r²SCAN predicts that ordered Sc0.5In0.5N (P2/m, no. 10) has a formation enthalpy of -1.05 eV/atom. GGA-PBEsol gives a neutral Ru-on-Re antisite defect (Ru_Re) in ReRu (R-3m, no. 166) (32 atoms per supercell) a mean outward displacement of first-shell atoms from the defect site of -0.006 Å and a greatest distance moved by any host atom of 0.009 Å. GGA-PBEsol gives ordered W0.25Mo0.75(0001) surface (R-3m, no. 166) (t_film = 4.5 Å) (remark: doubtful) a N(E) within ~0.2 eV of EF of 0.674 states/eV per atom. SevenNet-l3i5 (machine-learned potential) gives RuNiSi2(001) surface (P2_1, no. 4) (t_film = 13.7 Å) an E_surf of 1.50 J m⁻². GGA-PBEsol gives Heusler MnCo2Si (Fm-3m) a N(E) within ~0.4 eV of EF of 0.386 states/eV per atom and a highest spin moment of any atom of 2.934 μB. Measurements on MnCo2Si (Fm-3m) find an ordered moment of 3.57 μB (Heusler, for Mn). LDA predicts that the (100) surface of Ga2S3 (Imm2) (12.6 Å film) has an E_surf of 0.60 J m⁻². HSE gives TiSn2S3Se3 (P3m1, no. 156) a theoretical max. energy gap near EF of 0.933 eV and a theoretical E_LUMO − E_HOMO of 0.933 eV. GGA-PBE gives the (0001) surface of TaSi (P63/mmc) (9.8 Å film) a theoretical band-gap energy of 0.00 eV. LDA predicts that ZrCo6Si2Ge4 (P-6m2) has a formation enthalpy of -0.52 eV/atom. PW91 gives D022 VAl3 an average Fermi velocity of 2.110 10⁵ m/s. GGA-PBEsol gives a neutral Re vacancy defect (v_Re) in NbReSi (P31m, no. 157) (supercell size: 27 atoms, reference: pure elements) an energy of formation of 0.85 eV. PET-OMat-S (machine-learned potential) predicts that Ge2BiSbTe5 (Cm) (remark: without LO-TO splitting) has a maximum zone-center phonon frequency (no LO-TO splitting) of 168 cm⁻¹. GGA-PBE gives the (111) surface of Ni (Fm-3m) (13.8 Å film) a magnetic moment of 0.62 μ_B/atom. MACE-MPA-0 (machine-learned potential) gives ZrTi2Si3O12 (P1, no. 1) a bulk modulus K of 17 GPa. HSE gives the (010) surface of TiO2 (Pnma) (3.7 Å film) an ionization potential (IP) of 8.90 eV. When TiO2 (phase not stated) is measured, the ionisation energy is 7.3 eV. LDA gives HfMoCN(11-20) surface (P3m1, no. 156) (t_film = 5.9 Å) a N(E) within ~0.2 eV of EF of 0.601 states/eV per atom. revPBE+D3(BJ) gives ordered AlP0.5As0.25Sb0.25(11-20) surface (R3m, no. 160) (t_film = 6.0 Å) an EA of 5.00 eV. GGA-PBE predicts that the (11-20) surface of PdNi (P-6m2) (4.1 Å film) (remark: doubtful) has a N(E) within ~0.2 eV of EF of 1.696 states/eV per atom. PBE0@PBE predicts that GeH (P-3m1, no. 164) has a theoretical direct band gap of 2.333 eV. GGA-PBEsol predicts that WGeSi(110) surface (I4mm, no. 107) (t_film = 11.5 Å) has a WF of 4.41 eV. HSE06@PBE predicts that RbLaO2(11-20) surface (R-3m, no. 166) (t_film = 5.6 Å) has an EA of 1.15 eV. GFN1-xTB (tight binding) gives S at the Se position (S_Se) (3-fold site) in Mo6InSe8 Chevrel phase (sublattice concentration 1/16) a N(E) within ~0.4 eV of EF of 0.745 states/eV per atom. GGA-PBEsol gives Pd2AuSn2(11-20) surface (P3m1, no. 156) (t_film = 6.7 Å) an E_surf of 0.94 J m⁻². HSEsol gives GaSc2N3(10-10) surface (P-3m1, no. 164) (t_film = 10.9 Å) a theoretical band-gap energy of 1.95 eV. PET-OMat-S (machine-learned potential) gives a neutral Sn vacancy defect (v_Sn) (next to 2 S and 4 Se) in a sheet of TaSn2S3Se3 (supercell size: 27 atoms, reference: pure elements) an energy of formation of 2.11 eV. SCAN predicts that HfVTe4 (P2/m) has a N(E) within ~0.4 eV of EF of 0.412 states/eV per atom, a spin polarisation of the electronic states near the Fermi level of 50.70 % and a highest spin moment of any atom of 1.800 μB. GGA-PBE gives a neutral N vacancy defect (v_N) in Zr3CN2 (P-3m1, no. 164) (supercell size: 24 atoms, reference: pure elements) (remark: doubtful: it includes the strain energy of another functional's geometry) an energy of formation of 3.16 eV. LDA predicts that a freestanding sheet of InI (Cmcm, no. 63) (3-layer-thick film) has a theoretical direct band gap of 1.438 eV. GGA-PBE gives Pd2Pt4Ge3(010) surface (Amm2, no. 38) (t_film = 11.5 Å) an average nearest-neighbor distance of 2.504 Å, a slab thickness between the outermost nuclei of 9.918 Å and a shortest interatomic distance d_min of 2.403 Å. GGA-PBE predicts that a neutral Au vacancy in Au2Pb (Fd-3m) (24-atom cell, Pb-rich) (remark: doubtful: it includes the strain energy of another functional's geometry) has an energy of formation of 0.38 eV. GGA-PBE predicts that ordered Sr0.5Ca0.5S0.5Te0.5 (R3m, no. 160) has a theoretical direct band gap of 2.292 eV. LDA gives MnP(100) surface (Pnma, no. 62) (t_film = 10.3 Å) a theoretical band-gap energy of 0.00 eV. Experimentally, bulk MnP (Pnma) has a band gap of 0 eV (a metal, no gap).